Computed values

r2SCAN run on (101) Co5Pt4Ni4 surface (space group I4/m, no. 87), t_film = 10.2 Å finished: γ_surf = 2.41 J m-2
PBEsol run on Pd2CoNi3Sn8 (space group P1, no. 1) finished: incompressibility = 115 GPa
PBEsol run on ZrTi4Mn (space group C2/m, no. 12), Ta_Zr, doped with 25% tantalum finished: electronic DOS in a window of about ±0.4 eV centered on the Fermi energy = 1.047 states/eV per atom
PET-OMat-S (machine-learned potential) run on Rb2CaZn2S4 (space group C2/m, no. 12) finished: polycrystalline shear modulus in the Voigt-Reuss-Hill approximation = 16.93 GPa, Hill Young's modulus EH = 42.42 GPa, ν_VRH = 0.253, longitudinal sound speed in the polycrystalline material = 3.903 km s⁻¹, transverse wave speed cT in a polycrystalline solid = 2.245 km s⁻¹, ΘD (elastic) = 251.2 K
r²SCAN+SOC run on Ca2IrCuN (space group P4/mmm, no. 123), V_N⁰, supercell size: 30 atoms, reference: pure elements (remark: doubtful: it includes the strain energy of another functional's geometry) finished: E_form = 3.10 eV
vdW-DF3-opt1 run on (100) BaCoSi2 surface (space group Pmmn, no. 59), t_film = 5.8 Å finished: workfunction = 3.33 eV
r²SCAN+rVV10 run on HgGaAlS3Se (space group P1, no. 1), Tl_Hg, 1 in every 5 substituted finished: cell spin magnetic moment = 0.999 Bohr magnetons, largest single-site spin moment (m_max) = 0.205 Bohr magnetons
PBEsol run on Ba3CaRh2O9 (space group P-3m1, no. 164), Al_Rh, 1 in every 4 substituted (remark: doubtful) finished: electronic DOS in a window of about ±0.4 eV centered on the Fermi energy = 0.508 states/eV per atom, cell spin magnetic moment = 7.823 Bohr magnetons, largest single-site spin moment (m_max) = 1.130 Bohr magnetons
PBEsol run on (001) PdAg2 surface (space group Pnma, no. 62), t_film = 18.1 Å finished: workfunction = 4.75 eV
PBEsol run on YNi3Ga2 (space group P6/mmm, no. 191), Sc_Y (6-fold site), 1 in every 6 substituted finished: electronic DOS in a window of about ±0.4 eV centered on the Fermi energy = 0.556 states/eV per atom
HSE06 run on Ta2NbSb (space group P4_2/mmc, no. 131), Cr_Nb, 1 in every 8 substituted (remark: doubtful: it includes the strain energy of another functional's geometry) finished: substitution energy = 2.18 eV
PBEsol+DMFT run on full-Heusler FeCo2Ge finished: largest long-lived d-shell local moment in the paramagnetic state = 2.540 Bohr magnetons, largest unscreened (instantaneous) d-shell local moment = 2.735 Bohr magnetons
MS1 run on BaSr2Cu (space group R-3m), (11-20) surface, 4.3 Å film (remark: doubtful: it includes the strain energy of another functional's geometry) finished: γ_surf = 0.45 J m-2
PBEsol run on (11-20) V2IrC surface (space group P6_3/mmc, no. 194), t_film = 5.6 Å finished: electronic DOS in a window of about ±0.2 eV centered on the Fermi energy = 0.972 states/eV per atom
HSE06 run on (11-20) CdHg3S2Te2 surface (space group R3m, no. 160), t_film = 8.7 Å (remark: doubtful: it includes the strain energy of another functional's geometry) finished: γ_surf = 0.09 J m-2
r²SCAN+SOC run on ZrCd (space group P4/nmm), (101) surface, 8.7 Å film finished: γ_surf = 1.41 J m-2
MACE-MPA-0 (machine-learned potential) run on palladium(II) selenide (space group P4_2/mmc, no. 131) finished: cell volume per atom = 22.5 Å³/atom; vs measured: PdSe (P42/mbc): volume = 19.50 Å³/atom (153 K, diffraction)
HSE06 run on Ba6PtAu2Zn (space group R3), neutral Au vacancy (next to 1 Zn), 30-atom cell finished: electronic DOS in a window of about ±0.4 eV centered on the Fermi energy = 0.684 states/eV per atom
rev-vdW-DF2 run on hexagonal ditantalum nitride (space group P-31m, no. 162), Cl_N (site 2 of 2), 1 in every 9 substituted finished: electronic DOS in a window of about ±0.4 eV centered on the Fermi energy = 0.470 states/eV per atom
MS1 run on YSc8 (space group I4/mmm), (110) surface, 6.9 Å film finished: electronic DOS in a window of about ±0.2 eV centered on the Fermi energy = 2.020 states/eV per atom
PET-OMAD-S (machine-learned potential) run on germanium (space group P4_32_12, no. 96) finished: polycrystalline shear modulus in the Voigt-Reuss-Hill approximation = 35.13 GPa, Hill Young's modulus EH = 86.84 GPa, elastic stiffness c11 = 129.6 GPa, elastic stiffness c12 = 27.32 GPa, elastic stiffness c13 = 31.23 GPa, elastic stiffness c33 = 71.52 GPa; vs measured: Ge (Fd-3m): shear modulus = 52 GPa (300 K, sqrt(C44(C11-C12)/2) from single-crystal constants), Young's modulus = 128 GPa
r2SCAN run on (010) CoCu4Al5 surface (space group C2/m, no. 12), t_film = 6.0 Å finished: electronic DOS in a window of about ±0.2 eV centered on the Fermi energy = 0.449 states/eV per atom
mTASK run on Hf2Pt3Se5Te5 (space group P1), neutral Li interstitial, 30-atom cell finished: electronic DOS in a window of about ±0.4 eV centered on the Fermi energy = 0.311 states/eV per atom
TASK run on (100) MgTl2SiSe4 surface (space group I-42m, no. 121), t_film = 4.0 Å finished: EA = 4.17 eV